Calculated properties

r2SCAN gives Cu2MnFeS4 (I-42m) an energy of formation of -0.60 eV per atom.

r2SCAN gives Th3UO8 (Cmmm) a density of 10.20 g/cm³, an energy above competing phases of 11 meV/atom and a cohesive energy of 7.89 eV/atom.

r2SCAN+U gives CrGdO₃ (Pnma) a volume of 11.2 Å³ per atom. Experimentally, CrGdO3 (Pnma) has a volume of 11.13 Å³/atom (diffraction).

r2SCAN+U+rVV10 gives AuMnRb₂F₈ (C2/m) a volume of 16.4 Å³ per atom.

a study of an altermagnet's splitting in HSE06 (with r2SCAN+U+rVV10's k-mesh correction) gives KMnBr3 (Pnma) (remark: from a coarse k-mesh) a mean altermagnetic splitting in HSE06 of 0.005 eV.

r2SCAN predicts that TaKSe₂ (P6₃/mmc) has a calculated band gap of 0.86 eV.

PBE predicts that Ta₂FeO₆ (Fddd) has a net moment of 0.44 μB per atom.

PBE predicts that Cr₃CsTe₃ (P6₃/m) has a net moment of 0.00 μB per atom.